## ZrNbC2 (space group R-3m)
GGA-PBE results
net moment: 0.00 μB/atom

## KLuCdF6 (potassium lutetium cadmium fluoride) (space group P-3)
r²SCAN results
net moment: 0.00 μB/atom

## BeScAlS4 (beryllium scandium aluminum sulfide) (space group Pnma)
r²SCANh results
net moment: 0.00 μB/atom

## LuCuS2 (lutetium copper sulfide) (space group P2/m)
r²SCAN results
net moment: 0.00 μB/atom

## TaNbSe (space group P4/nmm)
optB86b-vdW results
net moment: 0.00 μB/atom

## CoTa2O6 (space group P42/mnm)
GGA-PBE results
net moment: 0.00 μB/atom

## CsZnSb (cesium zinc antimonide) (space group P63/mmc)
HSEsol results
net moment: 0.00 μB/atom

## CdVO3 (cadmium vanadium oxide) (space group Pnma)
GGA-PBE results
net moment: 0.20 μB/atom
observed: net moment = 0.2 μB/atom (roughly, at 2 K, by SQUID magnetometry, on a polycrystal)

## Ni6MnO8 (nickel manganese oxide) (space group Cm)
r²SCAN+U results
net moment: 0.20 μB/atom

## RbLiBe2Cl6 (rubidium lithium beryllium chloride) (space group P1)
GGA-PBE results
net moment: 0.00 μB/atom

## Rb2CrF6 (rubidium chromium fluoride) (space group P63mc)
r²SCAN+rVV10 results
remark: the magnetic order is undecided
net moment: 0.22 μB/atom

## MnSbO3(OH) (space group P21)
r²SCAN results
net moment: 0.00 μB/atom